{"compound": "Pt2AuAg", "space_group": "Pmm2", "method": "SevenNet-0 (machine-learned potential)", "lowest optical phonon at the zone centre (negative if imaginary) [cm⁻¹]": 44.69}
{"compound": "BaPbOS", "space_group": "R3m", "system": "uniaxial [0001] strain of +2%, laterally clamped", "method": "PBE", "calculated smallest direct gap [eV]": 1.961}
{"compound": "WCu", "space_group": "Pm-3m", "method": "PBE", "remark": "doubtful: the cell is unstable against strain in DFT", "elastic constant C11 [GPa]": 44.03, "elastic constant C12 [GPa]": 329.9, "elastic constant C44 [GPa]": 127.6}
{"compound": "ScGe2NbO8", "space_group": "I-4", "system": "-1% uniaxial strain along [001]", "method": "PBEsol", "remark": "doubtful", "hole mass (harmonic mean over directions) [m_e]": 4.029}
{"compound": "CrNbN2", "space_group": "P4/mmm", "method": "PW91", "density of states within about 0.2 eV of the Fermi level [states/eV per atom]": 0.443, "mean Fermi velocity [10⁵ m/s]": 6.088, "spin polarisation near the Fermi level [%]": 4.97, "largest spin moment on one atom [μB]": 2.648}
{"compound": "Zr3NbTi4Si8", "space_group": "Pmm2", "method": "r2SCAN", "density of states within about 0.4 eV of the Fermi level [states/eV per atom]": 0.518}
{"compound": "TiCoGe2Si2", "space_group": "R3m", "method": "MACE-MPA-0 (machine-learned potential)", "remark": "without LO-TO splitting", "top optical phonon [cm⁻¹]": 385}
{"compound": "TaMoS3Se", "space_group": "P3m1", "method": "PBE+D3(BJ)", "energy of formation [eV per atom]": -1.00}
{"compound": "AgInW2O8", "space_group": "P2", "method": "PBE+U", "remark": "doubtful", "mean electron mass [electron masses]": 2.18}
{"compound": "Ag2TaSbO6", "space_group": "R-3", "system": "+3.6% shear strain between [1-100] and [0001]", "method": "PBE", "mean distance to the nearest neighbour [Å]": 2.084, "shortest distance from Sb to its first shell of neighbours [Å]": 1.999, "longest distance from Sb to its first shell of neighbours [Å]": 2.036}
{"compound": "Ta2O5", "space_group": "Cmmm", "system": "biaxial ε∥ = +0.8%, (001) plane", "method": "PBEsol", "lowest optical phonon at the zone centre (negative if imaginary) [cm⁻¹]": 20.24}
{"compound": "LaPtSn", "space_group": "F-43m", "method": "SCAN", "density of states within about 0.2 eV of the Fermi level [states/eV per atom]": 1.872, "mean Fermi velocity [10⁵ m/s]": 1.677}
{"compound": "NaGdO2", "space_group": "I41/amd", "system": "biaxial ε∥ = +2%, (001) plane", "method": "PBE", "net moment [μB per atom]": 1.75}
{"compound": "LaZn2", "space_group": "Imma", "system": "at 6 GPa", "method": "PBE", "density of states within about 0.2 eV of the Fermi level [states/eV per atom]": 0.641}
{"compound": "NbWS2Se2", "space_group": "P-6m2", "method": "LDA", "density of states within about 0.2 eV of the Fermi level [states/eV per atom]": 0.488}
{"compound": "Al3NPAs", "space_group": "P3m1", "method": "MACE-MPA-0 (machine-learned potential)", "volume [Å³ per atom]": 17.8}
{"compound": "K3TaO8", "space_group": "I-42m", "system": "biaxial ε∥ = +1.5%, (001) plane", "method": "PBEsol", "volume [Å³ per atom]": 15.3}
{"compound": "Pb4SnSe5", "space_group": "I4/mmm", "system": "+2% biaxial strain parallel to (001), zero out-of-plane strain", "method": "RPBE", "energy relative to the unstrained cell [meV/atom]": 8.308, "mean in-plane stress, positive in tension [GPa]": 1.973}
{"compound": "OsPAs", "space_group": "Pmn21", "method": "PET-MAD-S 1.6 (machine-learned potential)", "volume [Å³ per atom]": 16.0}
{"compound": "Ag2CuSn", "space_group": "P-6m2", "system": "at 12 gigapascals", "method": "PBEsol", "density of states within about 0.2 eV of the Fermi level [states/eV per atom]": 0.307}
{"compound": "ordered Ge0.5Si0.5O2", "space_group": "Cmmm", "method": "PBE", "energy of formation [eV per atom]": -2.00}
{"compound": "NaCl-type HgTe", "system": "initially in the B1 phase", "method": "LDA", "remark": "doubtful: it includes the strain energy of another functional's geometry", "energy relative to the P3121 structure [meV/atom]": -6.99}
{"compound": "antifluorite K2PtBr6", "system": "biaxial ε∥ = -1.5%, (001) plane", "method": "LDA", "lowest optical phonon at the zone centre (negative if imaginary) [cm⁻¹]": -43.26}
{"compound": "Sr3Fe2O5Br2", "space_group": "I4/mmm", "method": "LDA", "net moment [μB per atom]": 0.57}
{"compound": "ordered MoS0.75Se1.25", "space_group": "P3m1", "system": "P3m1 atomic arrangement with 25% mixed pairs", "method": "PBE+D3(BJ)", "calculated band gap [eV]": 0.31}
{"compound": "ordered Ge0.5Si2.5N4", "space_group": "R-3m", "system": "biaxial ε∥ = +2.4%, (0001) plane", "method": "SevenNet-0+D3(BJ) (machine-learned potential)", "energy relative to the unstrained cell [meV/atom]": 23.26, "mean in-plane stress, positive in tension [GPa]": 16.97}
{"compound": "zincblende ZnS", "space_group": "F-43m", "method": "PBEsol", "Poisson's ratio (Hill average)": 0.308, "longitudinal speed of sound in a polycrystal [km/s]": 5.474, "transverse speed of sound in a polycrystal [km/s]": 2.884, "elastic Debye temperature [K]": 358.6, "measured": "Poisson's ratio 0.29 (sphalerite, CVD material), longitudinal speed of sound 5.36 km/s (sphalerite), transverse speed of sound 2.56 km/s (sphalerite, mean value for mineral), Debye temperature 339 K (zincblende, calorimetric, low-temperature limit)"}
{"compound": "ordered Mg0.25Zn0.75O", "space_group": "I-42m", "system": "+3% biaxial strain parallel to (100), zero out-of-plane strain", "method": "PBE", "lowest optical phonon at the zone centre (negative if imaginary) [cm⁻¹]": 135.8}
{"compound": "Ba2TiSnO6", "space_group": "Pmm2", "system": "at 9 gigapascals", "method": "PET-MAD-S 1.6+D3(BJ) (machine-learned potential)", "volume [Å³ per atom]": 12.7}
{"compound": "In2AlP3", "space_group": "P3m1", "system": "+0.8% [0001] uniaxial strain", "method": "HSE06", "calculated smallest direct gap [eV]": 1.840}
{"compound": "LaAsTe3", "space_group": "P21/m", "system": "+3% [100] uniaxial strain", "method": "PBE", "calculated band gap [eV]": 0.00}
{"compound": "α-cristobalite SiO2", "method": "PBEsol", "lowest optical phonon at the zone centre (negative if imaginary) [cm⁻¹]": 45.13, "mean electronic relative permittivity": 2.253, "long-wavelength refractive index (mean over directions)": 1.501, "birefringence (extraordinary less ordinary index)": -0.004, "measured": "electronic permittivity 2.2 (along c), refractive index 1.487 (low-cristobalite, at 589 nm, 298 K, synthetic, mean index, white light, immersion), size of the birefringence 0.003 (α-cristobalite, at 589 nm, approximate value)"}